Computed values

MACE-MPA-0 (machine-learned potential) gives TaIrCo4 in F-43m, No. 216 (biaxially strained by -0.75% in the (001) plane) a volume per atom of 12 Å^3/atom.
SevenNet-0 (machine-learned potential) predicts that InAlO3 in Pm-3m, No. 221 has an incompressibility of 188 GPa.
PBEsol gives Fe2AsTe in P6_3/mmc, No. 194 a net magnetic moment μ of 0.5 μ_B/atom.
PET-OMat-S (machine-learned potential) gives CeRuCr in Imma, No. 74 (remark: not the ground state) a ΔEf of -0.1 eV atom⁻¹.
EV93 predicts that Zn2HgS3 in P1 has a mh* (harmonic average over directions) of 0.623 m₀.
SOGGA11 gives Pb4Zn3Se7 in R3m, No. 160 (P = 4 GPa) an electronic density of states near the Fermi level (within about 0.4 eV) of 0.119 states/eV per atom.
PET-OMAD-S (machine-learned potential) gives SrCaCr2O8 in I-4m2, No. 119 a lowest Γ-point phonon frequency excluding acoustic modes (imaginary reported as negative) of 50.37 1/cm.
rev-vdW-DF2 gives NbSe2 in P6_3mc, No. 186 (+1% uniaxial strain parallel to [11-20]) an electronic density of states near the Fermi level (within about 0.4 eV) of 0.746 states/eV per atom, a strain energy of 0.764 meV per atom and a tension-positive uniaxial stress of 1.220 GPa.
HSE06 gives Zn3In2Se6 in R3, No. 146 (+1.5% uniaxial strain parallel to [11-20]) a lattice parameter a of 7.035 angstrom, a cell length c of 19.98 angstrom, a density ρ of 5.181 g cm⁻³, a mean NN distance of 2.486 angstrom, a shortest Se nearest-neighbour distance of 2.409 angstrom and a first-shell Se bond distance (max.) of 2.639 angstrom.
TM gives MgCd2HgS4 in P3m1, No. 156 an average electron effective mass of 0.14 m₀.
Measurements on In0.5Ga0.5As (alloy, F-43m) find a band gap of 0.72 eV (polycrystal, 300 K, direct, n = 5e16 to 2.5e18 cm-3, photoconductivity). mBEEF gives ordered In0.5Ga0.5As in Cmmm, No. 65 (same cell size and shape as InGaSb2) a computed bandgap energy of 0.0 eV.
HSEsol predicts that Hf2Ni12Si7 in P-3, No. 147 has a computed bandgap energy of 0.0 eV.
PBEsol gives Cs2KGaF6 in Fm-3m a volume per atom of 18 Å^3/atom.
PBEsol predicts that In3Au2P5 in P4/mmm has a R at 589 nm of 60.76 %, an extinction coefficient k at 589 nm of 3.673 and a n(193 nm) of 0.917.
vdW-DF2 predicts that Fe2ZnSi in P4/mmm, No. 123 has an electronic density of states near the Fermi level (within about 0.2 eV) of 0.883 states/eV per atom, a ⟨vF⟩ of 2.830 10⁵ m/s, a spin polarization near the Fermi level of -67.63 % and a largest single-site spin moment (m_max) of 0.707 μB.
PBEsol predicts that Li2MoF6 in P312, No. 149 (biaxially strained by -1% in the (0001) plane) has a net magnetic moment μ of 0.2 μ_B/atom.
EAM (force field) gives Fe2Co2Ni in R3m, No. 160 a lowest Γ-point phonon frequency excluding acoustic modes (imaginary reported as negative) of 67.02 1/cm.
r²SCAN predicts that Hf5WZn2 in I4/mmm, No. 139 has a ΔEf of 0.0 eV atom⁻¹.
PBEsol gives CoIr2Pd3 in R32, No. 155 a ΔEf of 0.2 eV atom⁻¹.
Experimentally, unstrained C6Al2Cl10N2S4 (P-1) has a volume of 22.63 Å³/atom (293 K, diffraction). HSE06+D3 predicts that C6Al2Cl10N2S4 in P-1, No. 2 (+1% uniaxial strain parallel to [001]) has a volume per atom of 23 Å^3/atom.
PET-MAD-S 1.6 (machine-learned potential) predicts that Rh3Zn in Imm2, No. 44 (biaxially strained by +0.75% in the (100) plane) has a volume per atom of 14 Å^3/atom.
r²SCAN gives Cd6Rh2Pt in P-3m1, No. 164 a ΔEf of -0.1 eV atom⁻¹.
PBEsol gives BaCu2P2 in P4/nmm, No. 129 (+3% biaxial (001) strain at constant perpendicular cell length) (remark: doubtful) a strain energy of 18.33 meV per atom.
r²SCAN predicts that Sr2Ni2GeSi in P4mm, No. 99 has a volume per atom of 24 Å^3/atom.
r²SCAN predicts that TiWO5 in Amm2 (-1% biaxial strain in the (010) plane) has an electronic density of states near the Fermi level (within about 0.2 eV) of 0.077 states/eV per atom, a strain energy of 4.380 meV per atom and a half-trace of the in-plane stress tensor (compression negative) of -5.116 GPa.
LDA gives Ca6Mg2CN in P4/mmm, No. 123 (P = 2 GPa) an electronic density of states near the Fermi level (within about 0.2 eV) of 0.901 states/eV per atom.
PBEsol gives Cd8SeS3Te4 in C2 (on the lattice of Hg8SeS3Te4) a computed bandgap energy of 0.6 eV.
PBEsol gives Nb2SnC MAX phase an electronic density of states near the Fermi level (within about 0.2 eV) of 0.438 states/eV per atom.
r²SCAN gives Sc2NiGa in P4/mmm, No. 123 a volume per atom of 17 Å^3/atom.
LDA gives Ba4NiAgO8 in Cmmm, No. 65 (+2% uniaxial strain parallel to [100]) a computed bandgap energy of 0.0 eV.
CHGNet 0.3.0 (machine-learned potential) gives Ti2HfMoC4 in C2/m, No. 12 (+1.5% biaxial (001) strain at constant perpendicular cell length) a strain energy of 9.269 meV per atom and a half-trace of the in-plane stress tensor (compression negative) of 8.582 GPa.
HSE06 gives Hg2InBi5 in Cm, No. 8 an electronic density of states near the Fermi level (within about 0.2 eV) of 0.405 states/eV per atom.